Calculated properties

MACE-MPA-0 (machine-learned potential) predicts that rutile-type RhO2 (in the IrO2 lattice) (remark: without LO-TO splitting) has a highest zone-center phonon frequency of 608 cm⁻¹.

HSE06@PBE gives cubic LiZnP (F-43m) a calculated smallest direct gap of 2.593 eV.

DFT-PBEsol predicts that antifluorite Mg2Si (uniaxial strain ∥ [001]: +1.5%) has a density of 1.997 g/cm³, a mean distance to the nearest neighbour of 2.746 Å, a shortest distance from Mg to its first shell of neighbours of 2.746 Å, a longest distance from Mg to its first shell of neighbours of 2.746 Å and a mean transverse strain of -0.248 %. As measured, unstrained Mg2Si (cubic, Fm-3m) has a density of 1.94 g/cm³ (298 K).

PET-OMat-S (machine-learned potential) gives trigonal YGaN2 (P3m1) a bulk modulus of 121 GPa.

rSCAN predicts that 3C-SiC (F-43m) has a mean electron effective mass of 0.29 electron masses. Experiment gives it an electron mass of 0.31 m_e (zincblende).

DFT-PBEsol predicts that tetragonal K2PdBr4 (P4/mmm) ([001] axis strained by +3%, remaining dimensions unchanged) has a mean electron effective mass of 0.74 electron masses.

DFT-PBEsol gives Nb2AsP3 (Cm) a volume of 16.2 Å³ per atom.

DFT-PBE gives trigonal Nb2ZrCN2 (P3m1) (remark: doubtful: it includes the strain energy of another functional's geometry) a formation energy of -1.11 eV per atom.

WC gives tetragonal LaC2 (I4/mmm) ((001) plane strained biaxially by +1.2%) a volume of 17.0 Å³ per atom. In the lab, unstrained LaC2 (I4/mmm) shows a volume of 16.95 Å³/atom (diffraction).

vdW-DF-C09 gives Sr2ZnN2 (I4/mmm) (+2.25% biaxial strain in the (001) plane) an energy relative to the unstrained cell of 9.198 meV/atom and a mean in-plane stress, positive in tension of 3.371 GPa.

DFT-PBEsol predicts that tetragonal ScCuAs2 (P4/nmm) has an elastic constant C33 of 138.5 GPa, an elastic constant C44 of 58.17 GPa, a Poisson's ratio (Hill average) of 0.274, a longitudinal speed of sound in a polycrystal of 5.254 km/s, a transverse speed of sound in a polycrystal of 2.930 km/s and an elastic Debye temperature of 382.3 K.

Stillinger-Weber (force field) gives wurtzite CdS (P63mc) (+1% biaxial strain in the (0001) plane) an energy relative to the unstrained cell of 2.115 meV/atom and a mean in-plane stress, positive in tension of 1.343 GPa.

WC gives EuGe2-type CaSi2 (P-3m1) (remark: doubtful: it includes the strain energy of another functional's geometry) a formation energy of -0.41 eV per atom. In experiments on CaSi2 (6-layer polytype, R-3m), the formation enthalpy is -113.4 kJ/mol (powder, 298 K, Knudsen effusion mass spectrometry and microbalance).

DFT-PBE gives tetragonal ZrVN (P4/nmm) a formation energy of -1.22 eV per atom.

HSE06@PBE predicts that tetragonal B3N2P (I-4m2) (+2% biaxial strain in (100), no Poisson relaxation) has a calculated smallest direct gap of 2.459 eV.

DFT-PBE gives tetragonal ZnCdSe2 (P-4m2) a volume of 26.4 Å³ per atom.

DFT-PBEsol gives tetragonal RhNiAl2 (P4/mmm) a density of states within about 0.2 eV of the Fermi level of 0.414 states/eV per atom, a mean Fermi velocity of 4.836 10⁵ m/s, a shear modulus (Hill average) of 85.85 GPa, a Young's modulus (Hill average) of 223.9 GPa, an elastic constant C11 of 265.7 GPa and an elastic constant C12 of 146.3 GPa.

PBE0 predicts that C (Fd-3m) (+1.6% biaxial strain in the (001) plane, other dimensions held) has a calculated smallest direct gap of 7.374 eV. As measured, unstrained C (diamond, Fd-3m) has a smallest direct gap of 7.02 eV (single crystal, 295 K, type IIb, optical).

DFT-PBEsol gives hexagonal HfZrNb2N4 (P-6m2) (in the HfTaNb2N4 lattice) a resistivity from phonons at 300 K (in the basal plane) of 26.91 μΩ cm, a resistivity from phonons at 300 K (along c) of 15.24 μΩ cm, an electron-phonon coupling constant λ of 0.381 and an electrons' mean free path at 300 K of 6.996 nm.

PET-OMAD-S+D3(BJ) (machine-learned potential) predicts that BaCl2 (Fm-3m) (on the lattice of SrCl2) has a shear modulus (Hill average) of 8.26 GPa, a Young's modulus (Hill average) of 23.77 GPa, an elastic constant C11 of 85.10 GPa, an elastic constant C12 of 54.56 GPa, an elastic constant C44 of 5.33 GPa and a Poisson's ratio (Hill average) of 0.439.

DFT-PBEsol gives cubic GaAs ([110] axis strained by +2.4%, remaining dimensions unchanged) (remark: without LO-TO splitting) a highest zone-center phonon frequency of 259 cm⁻¹. When unstrained GaAs (F-43m) is measured, the highest zone-centre phonon is 268.2 cm⁻¹ (far-infrared ellipsometry).

DFT-PBEsol gives RuIrPtCu (P3m1) an elastic Debye temperature of 357.7 K.

PET-MAD-S 1.6 (machine-learned potential) predicts that face-centered cubic Re has a volume of 14.7 Å³ per atom. As measured, Re (P63/mmc) has a volume of 14.71 Å³/atom (diffraction).

DFT-PBEsol predicts that rock salt MgO (remark: without LO-TO splitting) has a highest zone-center phonon frequency of 393 cm⁻¹. As measured, it has a highest zone-centre phonon of 396 cm⁻¹ (rocksalt, single crystal, 300 K, infrared spectroscopic ellipsometry).

AM05 predicts that α-Ti (P63/mmc) (pressurized to 1.5 GPa) has a volume of 16.7 Å³ per atom. Measurements on Ti (P63/mmc) at ambient pressure find a volume of 17.66 Å³/atom (diffraction).

DFT-PBEsol predicts that trigonal Nb4Al2CN (P-3m1) has a lowest optical phonon at the zone centre (negative if imaginary) of 84.02 cm⁻¹, a resistivity from phonons at 300 K (in the basal plane) of 21.32 μΩ cm, a resistivity from phonons at 300 K (along c) of 128.9 μΩ cm, an electron-phonon coupling constant λ of 0.589 and an electrons' mean free path at 300 K of 6.295 nm.

DFT-PBEsol gives pyrite-type RuSe2 (remark: without LO-TO splitting) a highest zone-center phonon frequency of 283 cm⁻¹.

GLLB-SC gives orthorhombic InI (Cmcm) (pressurized to 3 GPa) a hole mass (harmonic mean over directions) of 0.128 m_e.

DFT-PBEsol gives LiNbO2 (P63/mmc) (at 8 GPa) a lowest optical phonon at the zone centre (negative if imaginary) of 83.48 cm⁻¹, a mean lattice thermal conductivity at 300 K of 36.52 W/(m K), a lattice thermal conductivity across the c axis at 300 K of 49.99 W/(m K), a lattice thermal conductivity along the c axis at 300 K of 9.580 W/(m K) and a mean lattice thermal conductivity at 300 K with a single isotope of each element of 37.20 W/(m K).

DFT-PBEsol predicts that orthorhombic NbB (Cmcm) (in the WB lattice) has an electron-phonon coupling constant λ of 0.202 and an electrons' mean free path at 300 K of 22.60 nm.

PET-OMAD-S (machine-learned potential) gives Ti2AlC MAX phase (P63/mmc) a formation energy of -0.76 eV per atom.

PBEsol on HSE06 bands with spin–orbit coupling predicts that cubic Na2S ((110) plane strained biaxially by -1.5%) has an electron mobility at 300 K (mean over directions) of 90.34 cm²/(V s), an electron mobility at 300 K (in the strained plane, on average) of 90.31 cm²/(V s) and an electron mobility at 300 K (normal to the strained plane) of 90.41 cm²/(V s).